Computed values

Compound & Space group & Case & Theory & Result & observed \\
\hline
RuCoNiAl3 & P4mm & - & PET-OMat-S (machine-learned potential) & ΔE$_f$ -0.64 eV per atom & - \\
Na5BiF8 & C2/m & on the lattice of Ag5BiF8 & DFT (PBEsol) & computed band gap 4.55 eV & - \\
SnInCu & P4/nmm & - & PET-OMat-S (machine-learned potential) & average volume per atom 22.2 Å³/atom & - \\
ordered Cd$_{0.5}$Mg$_{0.5}$Se & Pmc2$_1$ & - & r²SCAN+SOC & average volume per atom 27.5 Å³/atom & - \\
cuprite (copper(I) oxide) & - & +2.25% uniaxial deformation along [111] & r2SCAN meta-GGA & average volume per atom 12.8 Å³/atom & unstrained Cu2O (Pn-3m): volume 12.96 Å³/atom (diffraction) \\
AlY$_3$N & Pm-3m & - & DFT-LDA & density of states within about 0.2 eV of the Fermi energy 0.372 states/eV per atom; G$_H$ 74.75 GPa; Young's modulus (Voigt–Reuss–Hill average) 180.0 GPa; elastic stiffness constant C$_{11}$ 213.6 GPa; elastic stiffness constant C$_{12}$ 45.15 GPa; elastic stiffness constant C$_{44}$ 69.02 GPa & - \\
ZnCuRhMg & Pmmm & - & HISS & average volume per atom 13.8 Å³/atom & - \\
Rb4BeP2 & R-3m & - & PET-OMat-S (machine-learned potential) & bulk modulus K 15 GPa & - \\
Cd$_2$RbCsP$_2$ & P4mm & biaxial ε$_∥$ = -0.8%, (001) plane & r²SCAN+D4+SOC & total energy per atom referenced to zero strain 0.723 meV per atom; mean in-plane normal stress in the tension-positive convention -0.522 GPa & - \\
Nb$_2$V$_2$CN & P3m1 & - & optB86b-vdW & density of states within about 0.2 eV of the Fermi energy 0.480 states/eV per atom & - \\
Ga4In2PSb5 & P3m1 & +1.2% biaxial strain in the (11-20) plane & DFT (PBEsol) & total energy per atom referenced to zero strain 2.671 meV per atom; mean in-plane normal stress in the tension-positive convention 1.214 GPa & - \\
Ru$_2$HfSb & P4/mmm & - & MS2 & average volume per atom 16.3 Å³/atom & - \\